Computed values

F8 Hf1 Sn2 [C2/m], -0.75% biaxial strain in the (001) plane by rev-vdW-DF2 -> lattice constant a 10.14 Å, lattice constant b 7.565 Å, lattice constant c 5.108 Å, density 5.050 g/cm³, mean distance to the nearest neighbour 2.066 Å, shortest distance from Hf to its first shell of neighbours 1.996 Å
C<sub>6</sub>H<sub>18</sub>B<sub>3</sub>Cl<sub>6</sub>N<sub>3</sub>Si<sub>3</sub> [R3c] by r²SCAN+D3(BJ) -> lattice constant a 16.80 Å, lattice constant c 12.19 Å, density 1.545 g/cm³, mean distance to the nearest neighbour 1.314 Å [measured: a = 17.138, c = 12.587 Å (diffraction)]
C<sub>30</sub>H<sub>20</sub> [P-1], at 1 GPa by HSE06+D3 -> lattice constant a 9.088 Å, lattice constant b 10.54 Å, lattice constant c 10.62 Å, density 1.383 g/cm³, mean distance to the nearest neighbour 1.144 Å, shortest distance from H to its first shell of neighbours 1.079 Å
orthorhombic dichromium boride, +4.5% uniaxial strain along [100] by r²SCAN -> lattice constant a 4.378 Å, lattice constant b 7.212 Å, lattice constant c 14.40 Å, density 6.707 g/cm³, mean distance to the nearest neighbour 2.156 Å, shortest distance from B to its first shell of neighbours 2.109 Å [measured: Cr2B (Fddd): a = 4.261, b = 7.402, c = 14.704 Å (powder, X-ray diffraction, on the paper's own axes); unstrained Cr2B (orthorhombic, Fddd): density 6.53 g/cm³ (calculated from the unit cell)]
N6 Ta1 Ti1 Zr4 [Amm2], -2% biaxial strain in the (100) plane by r²SCAN -> lattice constant a 5.501 Å, lattice constant b 3.048 Å, lattice constant c 15.84 Å, density 8.478 g/cm³, mean distance to the nearest neighbour 2.203 Å, shortest distance from Ti to its first shell of neighbours 2.177 Å
Ag1 Cl6 Rb1 Si1 [P312] by HSE06 -> lattice constant a 6.714 Å, lattice constant c 6.942 Å, density 2.660 g/cm³, mean distance to the nearest neighbour 2.403 Å, shortest distance from Si to its first shell of neighbours 2.217 Å, longest distance from Si to its first shell of neighbours 2.217 Å
Cs1 I1 O6 Pd1 [P312] by r²SCAN -> lattice constant a 5.161 Å, lattice constant c 6.851 Å, density 4.857 g/cm³, mean distance to the nearest neighbour 2.036 Å
Sc2Hf2CoIrCu2 [P-4m2] by r²SCAN -> lattice constant a 4.524 Å, lattice constant c 6.414 Å, density 10.44 g/cm³, mean distance to the nearest neighbour 2.763 Å, shortest distance from Hf to its first shell of neighbours 2.754 Å, longest distance from Hf to its first shell of neighbours 3.275 Å
Lu1 Sb1 Y1 [P4/nmm] by r²SCAN -> lattice constant a 4.419 Å, lattice constant c 8.363 Å, density 7.844 g/cm³, mean distance to the nearest neighbour 3.126 Å
Hf1 N4 Zr4 [I4/m] by r²SCAN -> lattice constant a 7.171 Å, lattice constant c 4.663 Å, density 8.303 g/cm³, mean distance to the nearest neighbour 2.214 Å
Hg1 Pb5 Se6 [C2/m] by HSE06 -> lattice constant a 7.493 Å, lattice constant b 12.87 Å, lattice constant c 7.535 Å, density 8.317 g/cm³, mean distance to the nearest neighbour 2.954 Å, β of the conventional cell 109.9 °
Li4Nb4SO7 [Cm] by r²SCAN -> lattice constant a 22.43 Å, lattice constant b 2.960 Å, lattice constant c 5.114 Å, density 5.433 g/cm³, mean distance to the nearest neighbour 2.100 Å, β of the conventional cell 101.9 °